DFT results

PBE+D3(BJ) gives WMoSe₄ (space group P-3m1) ([11-20] axis strained uniaxially by +1.2%) a mean strain normal to the load axis of -0.213 %.
PBE+U gives RuCo₂Sr₅O₁₀ (space group I4/mmm) an a-axis lattice constant of 5.218 Å and a lattice parameter c of 18.46 Å.
PBE predicts that tetragonal SrZrO3 (space group I4/mcm) has an E_f of -3.3 eV atom⁻¹. As measured, SrZrO3 (orthorhombic perovskite, Pnma) has a formation enthalpy of -1768 kJ/mol (powder, 298.15 K, emf third-law analysis combined with binary oxide data).
PBE gives Ti2SiN (space group R-3m) (+0.75% biaxial strain in the (11-20) plane) a density of states within about 0.2 eV of the Fermi energy of 0.668 states/eV per atom, a ⟨v_F⟩ of 3.973 10⁵ m/s, an energy difference ΔE with respect to the unstrained lattice of 1.245 meV atom⁻¹ and a mean in-plane stress σ_∥ (positive = tensile) of 2.120 GPa.
PBEsol gives C15 TiBe₂ (P = 9 GPa) a theoretical energy band gap of 0.0 eV. When TiBe2 (Fd-3m) at ambient pressure is measured, the band gap is 0 eV (a metal, no gap).
HSE06 gives a freestanding sheet of magnesium dichloride a theoretical energy band gap of 7.5 eV.
PBE gives In₂Ni₃La₅ (space group I2₁3) a theoretical k-mesh bandgap (can be wider than the actual bandgap, values under 0.1 eV given as 0) of 0.00 eV.
PBE gives delta-hafnium mononitride a density of states within about 0.2 eV of the Fermi energy of 0.306 states/eV per atom and a ⟨v_F⟩ of 10.84 10⁵ m/s.